DFT results

We ran vdW-DF-cx on PbGePAs [R3m] and found that its calculated bandgap is 0.00 eV.
When NbO [Pm-3m] (ε_biax = -2% in the (001) plane) is calculated with r2SCAN meta-GGA, the mean density of states in a window of roughly ±0.2 eV centred on E_F is 0.335 states/eV per atom, the E_strain is 21.16 meV per atom and the average of the two in-plane principal stresses (tension taken as positive) is -14.16 GPa.
We ran rev-vdW-DF2 on SnMgO2 [P4/nmm] (lattice parameters set to CdSnO2 values) and found that its mean nearest-neighbour distance is 2.206 Å and its mean Mg-site bond distance (CN = 4) is 2.087 Å.
We ran PBE+D3(BJ) on ZnCl2 [R-3m] (under 1 GPa pressure) and found that its volume strain ε_V is -3.814 %.
When SnSiO4 [Cmmm] (ε_[001] = +1%, uniaxial) is calculated with GW (G₀W₀@PBE), the calculated smallest direct gap is 3.616 eV.
When Zn2SSe [Pmn21] is calculated with HSE06 hybrid DFT, the calculated smallest direct gap is 2.811 eV.
We ran PET-OMat-S (machine-learned potential) on HfZrMo2O8 [C222] and found that its V/N is 14.0 A^3/atom.
When MgZnAl4O8 [F-43m] (-0.75% biaxial strain in the (111) plane) is calculated with HSE06@PBE, the calculated bandgap is 6.45 eV.
We ran vdW-DF-cx on ZrBr [R-3m] (ε_biax = +0.8% in the (0001) plane) and found that its V/N is 24.6 A^3/atom. In the lab, unstrained ZrBr (R-3m) shows a volume of 24.86 Å³/atom (diffraction).
We ran MACE-MPA-0+D3(BJ) (machine-learned potential) on NbYBa2O6 [P4/mmm] and found that its C44 is 63.75 GPa, its Poisson's ratio from the Hill-averaged bulk and shear moduli is 0.261, its polycrystalline longitudinal sound velocity is 6.250 km s⁻¹, its v_t (polycrystal) is 3.554 km s⁻¹ and its Debye characteristic temperature from elastic data is 472.3 K.
When a sheet of SnSSe (-1% biaxial strain in its plane) is calculated with GGA-PBEsol, the lowest optical-branch frequency at the BZ center (negative for an imaginary mode) is 134.4 cm⁻¹.
We ran r2SCAN+D3(BJ) on Cu2AsF [P-4m2] and found that its mean density of states in a window of roughly ±0.2 eV centred on E_F is 0.275 states/eV per atom and its average Fermi velocity is 6.299 10⁵ m/s.
When an isolated sheet of PbO (ε_biax = +0.5% in plane) is calculated with TPSS, the electron affinity is 1.87 eV.
We ran HSE06 hybrid DFT on wurtzite BP [P63mc] and found that its calculated smallest direct gap is 3.633 eV. Experimentally, BP (F-43m) has a smallest direct gap of 4.25 eV (film, photo- and electroreflectance).
We ran PBE+U on GdSO4Cl [P21/c] and found that its V/N is 15.2 A^3/atom.
We ran rev-vdW-DF2 on Ge5S4Se6 [P-3m1] (ε_biax = +1.2% in the (0001) plane) and found that its V/N is 21.9 A^3/atom.